Computed values

Ti4Fe8Sn3C (titanium iron tin carbide) (#221) was studied in PET-OMat-S (machine-learned potential), where its volume per atom equals 13 Å^3/atom.
Within MACE-MPA-0 (machine-learned potential), MgReN2 (P63/mmc) is found to have a volume per atom of 10 Å^3/atom.
La2In9Ga3 (Cm) was studied in PBEsol, where its volume per atom equals 25 Å^3/atom.
Within PET-MAD-S 1.6 (machine-learned potential), GaAlP2 (gallium aluminum phosphide) (#160) is found to have a volume per atom of 20 Å^3/atom.
Ga4BAs5 (#160) was studied in GFN1-xTB (tight binding), where its volume per atom equals 22 Å^3/atom.
Within PBEsol, La4O4SSe (#10) is found to have a volume per atom of 20 Å^3/atom.
ZrHO (F-43m) was studied in MACE-MPA-0 (machine-learned potential), where its volume per atom equals 10 Å^3/atom.
Within PBEsol, SnSi5GeC5 (#6) is found to have a volume per atom of 13 Å^3/atom.
diamond-cubic germanium was studied in PET-OMat-S (machine-learned potential), where its volume per atom equals 24 Å^3/atom. In the lab, it shows a volume of 22.64 Å³/atom (298 K, diffraction).
B4N3P (#166) was studied in PET-OMAD-S+D3(BJ) (machine-learned potential), where its volume per atom equals 11 Å^3/atom.
Within PBE, HfZrTi2O8 (hafnium zirconium titanium oxide) (#3) is found to have a volume per atom of 12 Å^3/atom.
Ga2Ta3 intermetallic (#127) was studied in PET-OMAD-S (machine-learned potential), where its volume per atom equals 16 Å^3/atom.
Within PET-MAD-S 1.6 (machine-learned potential), LaLuY2N3F3 (#6) is found to have a volume per atom of 16 Å^3/atom.
Within EAM (force field), AgAl3 intermetallic (#12) is found to have a volume per atom of 17 Å^3/atom.
Mg2Zn3O5 (Cm) was studied in PBEsol, where its volume per atom equals 12 Å^3/atom.
Within PBEsol, Mn12Si3Ge (Pm-3m) (remark: doubtful) is found to have a volume per atom of 11 Å^3/atom.